Simulation summary

Crystal	Symmetry	Case	Functional	Remark	Result	experimental value
LuOsB2	Pnma	(201) surface	r²SCAN	-	surface energy 2.5 J/m²	-
CuIn5Te8	C2	-	r2SCAN+rVV10	-	ρ_calc 5.76 g/cc; energy above the lowest-energy combination of other phases -8 meV atom⁻¹; E_coh 3.05 eV atom⁻¹	-
VRu4Ga3 intermetallic	I4/mmm, No. 139	-	r²SCAN	-	K0 243 GPa	-
ScNi intermetallic	Pm-3m, No. 221	(221) facet, treated as non-magnetic	PBEsol	-	surface energy 1.7 J/m²	-
GeNbTe6	Pm, No. 6	-	r2SCAN+D4	-	ρ_calc 6.69 g/cc; energy above the lowest-energy combination of other phases 124 meV atom⁻¹; DOS at the Fermi level 0.34 per eV per atom	-
perovskite DyCoO3	-	-	r²SCAN	-	shear elastic modulus 109 GPa; Young's modulus (Y) 281 GPa	-
AgCdInS3	Pna21	neutral In vacancy, In-rich	r²SCAN	-	E_f 4.6 eV	-
Ta2NbRh3 intermetallic	Pmma, No. 51	(001) facet	r²SCAN	-	surface energy 2.4 J/m²	-
DySbTe3	R3m, No. 160	-	an optimally tuned hybrid (PBE-based)	4f levels left out	theoretical Eg^dir − Eg (optimally tuned hybrid) 0.16 eV; optimally tuned αSR 30.0 %; second central moment of the Wannier function used in the tuning procedure 3.83 Å²	-
AcTiGe3	P63/mmc	(10-10) surface	RPBE	-	ΔE_O (RPBE) -0.694 eV	-
Ag2HgSiSe4(102)	I-42m, No. 121	-	r²SCAN	-	surface energy 0.3 J/m²	-
Hf5BN4	I4/m	-	PBEsol	-	E_f -1.7 eV atom⁻¹	-
BaAuSn3	I4mm	(100) surface	r²SCAN	-	surface energy 0.5 J/m²	-
Nb2Se2S	P21/m, No. 11	-	r2SCAN+D4	-	elongation of the equilibrium morphology 1.01; particle flatness (Wulff model) 2.48; largest {hkl} Wulff area fraction 55 %; weighted surface energy γ̄ (Wulff shape) 0.56 J/m²; formation energy ΔEf for a 5 nm crystallite -1.018 eV atom⁻¹; ECS sphericity 0.77	-
titanium cobalt nitride (Ti3CoN)	Cmcm, No. 63	(130) facet	r²SCAN	-	surface energy 2.2 J/m²	-
NaMgBO3	C2/c	-	HSE06	-	atomic volume 10 A^3/atom	volume = 10.02 Å³/atom (295 K, diffraction)
Sb2Se2S	Pnma, No. 62	-	HSE06	-	theoretical bandgap 1.6 eV	Sb2Se2S (alloy, Pnma): band gap = 1.25 eV (nanostructure, optical absorption)
NdSb3Se6	P21/m, No. 11	-	r2SCAN+rVV10	-	E_f -0.8 eV atom⁻¹	-
zirconium tin oxide (Zr3SnO8)	P1, No. 1	-	r²SCAN	-	r2SCAN high-frequency relative permittivity 4.70	-
sodium silver fluoride (NaAg4F5)	I4/m, No. 87	-	r²SCAN	-	net magnetization 0.0 μB/atom	-
cesium vanadium selenide (CsV5Se8)	C2/m, No. 12	-	r2SCAN+rVV10	-	highest magnetic moment on any atom 1.92 Bohr magnetons; net magnetization 0.38 T; magnitude of the spin polarization at the Fermi level 100 %; energy by which FM order is favored over the best competing order 13 meV per magnetic atom	-
Chevrel phase ErMo6S8	-	-	r²SCAN	-	E_f -1.1 eV atom⁻¹	-
Zr5Ga3 intermetallic	I4/mcm, No. 140	(110) facet	r²SCAN	-	surface energy 1.8 J/m²	-
calcium sulfide (Ca4S3)	R-3m, No. 166	-	optB86b-vdW	-	net magnetization 0.0 μB/atom	-